Task: estimate the r2SCAN result for GdSn3 in P4/mmm (-0.5% uniaxial strain along [110]).
Answer: atomic volume 26.0 Å³/atom
Measurements on unstrained GdSn3 (Pm-3m) find a volume of 25.46 Å³/atom (diffraction).